{"formula": "chalcopyrite CuInSe2", "sg": "I-42d", "case": "+1.5% uniaxial strain along [110]", "xc": "MACE-MPA-0 (machine-learned potential)", "energy relative to the unstrained cell [meV/atom]": 0.911, "uniaxial stress, positive in tension [GPa]": 0.764}
{"formula": "Hf2O8SiZr", "sg": "Cm, #8", "case": "at 2.5 GPa", "xc": "GGA-PBE", "remark": "doubtful", "hole mass (harmonic mean over directions) [m_e]": 2.463}
{"formula": "Eu2LuNi2P3", "sg": "Cmcm, #63", "xc": "PBE+U", "largest spin moment on one atom [μB]": 6.700}
{"formula": "monoclinic HfO2", "sg": "P21/c", "case": "-0.5% biaxial strain in the (010) plane", "xc": "GGA-PBE", "remark": "doubtful", "hole mass (harmonic mean over directions) [m_e]": 2.659}
{"formula": "Hf2O6PbSr", "sg": "P4/mmm, #123", "xc": "SevenNet-0 (machine-learned potential)", "remark": "without LO-TO splitting", "top optical phonon [cm⁻¹]": 760}
{"formula": "O3RuSr", "sg": "Imma, #74", "xc": "GGA-PBE", "remark": "doubtful", "density of states within about 0.2 eV of the Fermi level [states/eV per atom]": 0.389, "spin polarisation near the Fermi level [%]": -52.35, "largest spin moment on one atom [μB]": 1.360, "observed": "O3RuSr (perovskite, Pnma): ordered moment = 1.4 μB (for Ru, neutron diffraction)"}
{"formula": "wurtzite InP", "sg": "P6_3mc, #186", "xc": "PBEsol+D3(BJ)", "elastic Debye temperature [K]": 290.9, "observed": "InP (F-43m): Debye temperature = 425 K"}
{"formula": "MnCo2", "sg": "P-3m1", "case": "+2% uniaxial strain along [1-100]", "xc": "GGA-PBEsol", "volume [Å³ per atom]": 10}
{"formula": "NiAs-type NbS", "sg": "P6_3/mmc, #194", "xc": "GGA-PBEsol", "density of states within about 0.2 eV of the Fermi level [states/eV per atom]": 0.652, "mean Fermi velocity [10⁵ m/s]": 5.223}
{"formula": "N2ScY", "sg": "I4_1/amd, #141", "xc": "LDA", "energy of formation [eV per atom]": -2.2}
{"formula": "rhombohedral graphite (C)", "sg": "R-3m", "case": "-1% biaxial strain in the (0001) plane", "xc": "GFN1-xTB (tight binding)", "lowest optical phonon at the zone centre (negative if imaginary) [cm⁻¹]": 751.0}
{"formula": "Be2Hg2S3Se", "sg": "P3m1, #156", "xc": "GGA-PBE", "calculated smallest direct gap [eV]": 0.455}
{"formula": "Mg2O6TiZr", "sg": "P4/mmm, #123", "xc": "AM05", "remark": "doubtful", "mean electronic relative permittivity": 5.716}
{"formula": "tetragonal ClOY", "xc": "MACE-MPA-0 (machine-learned potential)", "lowest optical phonon at the zone centre (negative if imaginary) [cm⁻¹]": 85.15}
{"formula": "CaCu5-type Co5Y", "xc": "SCAN", "density of states within about 0.2 eV of the Fermi level [states/eV per atom]": 1.125, "spin polarisation near the Fermi level [%]": -77.23, "largest spin moment on one atom [μB]": 1.739, "observed": "ordered moment = 1.48 μB (for Co, 290 K, neutron powder diffraction)"}
{"formula": "Al2FMnO4", "sg": "P3_2, #145", "xc": "r²SCAN", "largest spin moment on one atom [μB]": 3.810}
{"formula": "BaSrZr2O6", "sg": "P4/mmm", "case": "+3.6% biaxial strain in the (001) plane", "xc": "r²SCAN", "lattice constant a [Å]": 4.329, "lattice constant c [Å]": 8.224, "density [g/cm³]": 5.424, "mean distance to the nearest neighbour [Å]": 2.281, "shortest distance from Sr to its first shell of neighbours [Å]": 2.953, "longest distance from Sr to its first shell of neighbours [Å]": 3.061}
{"formula": "Ge5Si4Sn", "sg": "I-4m2, #119", "xc": "PET-OMAD-S (machine-learned potential)", "energy of formation [eV per atom]": 0.0}
{"formula": "C2Co3Fe3Mg2", "sg": "P4mm, #99", "case": "under uniaxial strain of +1% in the [110] direction, other dimensions fixed", "xc": "GGA-PBEsol", "net moment [μB per atom]": 0.5}
{"formula": "CdSSeZn", "sg": "Pmm2, #25", "case": "uniaxial strain ∥ [010]: +1.2%", "xc": "GGA-PBEsol", "longest distance from Zn to its first shell of neighbours [Å]": 2.451, "mean transverse strain [%]": -0.394}
{"formula": "PtNi3", "sg": "Cmmm", "xc": "GGA-PBE", "density of states within about 0.2 eV of the Fermi level [states/eV per atom]": 1.534, "spin polarisation near the Fermi level [%]": -68.06, "largest spin moment on one atom [μB]": 0.789}
{"formula": "BaPbTiSnO6", "sg": "Aem2", "xc": "HSEsol", "remark": "doubtful: it includes the strain energy of another functional's geometry", "energy relative to the Imm2 order [meV/atom]": 3.122}
{"formula": "AsNa3Se4", "sg": "I-43m, #217", "xc": "GGA-PBEsol", "bulk modulus [GPa]": 23}
{"formula": "HfZrSi2O8", "sg": "I-4m2", "case": "+0.8% biaxial strain in the (001) plane", "xc": "PBE0@PBE", "calculated band gap [eV]": 7.5}
{"formula": "cubic CsF3Pb", "sg": "Pm-3m, #221", "xc": "PBE+D3(BJ)", "volume [Å³ per atom]": 23, "observed": "volume = 21.77 Å³/atom (diffraction)"}
{"formula": "IPZn2", "sg": "R3m, #160", "case": "at 0.5 GPa", "xc": "HSE06@PBE", "calculated band gap [eV]": 1.8}
{"formula": "MoSSe", "sg": "P6_3mc, #186", "case": "uniaxial strain ∥ [1-100]: +0.8%", "xc": "PET-OMat-S+D3(BJ) (machine-learned potential)", "lowest optical phonon at the zone centre (negative if imaginary) [cm⁻¹]": 26.90}
{"formula": "Ga2N7Sc5", "sg": "R-3m, #166", "case": "biaxially strained by +1.5% in the (0001) plane, cell otherwise fixed", "xc": "GGA-PBE", "calculated smallest direct gap [eV]": 1.459}
{"formula": "GeSb4SnTe8", "sg": "Cm, #8", "case": "uniaxial strain ∥ [001]: -1%", "xc": "GGA-PBE", "energy relative to the unstrained cell [meV/atom]": 0.699, "uniaxial stress, positive in tension [GPa]": -0.665}
{"formula": "N3NbTa2", "sg": "R32, #155", "case": "(10-10) in-plane biaxial strain of -0.8%", "xc": "SevenNet-l3i5 (machine-learned potential)", "remark": "without LO-TO splitting", "top optical phonon [cm⁻¹]": 583}
{"formula": "As3BGa6Sb4", "sg": "R3m, #160", "xc": "GGA-PBE", "density [g/cm³]": 5.275, "mean distance to the nearest neighbour [Å]": 2.476, "lattice constant a [Å]": 4.163, "lattice constant c [Å]": 71.79, "mean distance from the B site to its 4 nearest neighbours [Å]": 2.401}
{"formula": "spinel ZnGa2O4", "sg": "Fd-3m", "case": "+3% uniaxial strain along [111], other dimensions held", "xc": "GGA-PBEsol", "calculated band gap [eV]": 2.3}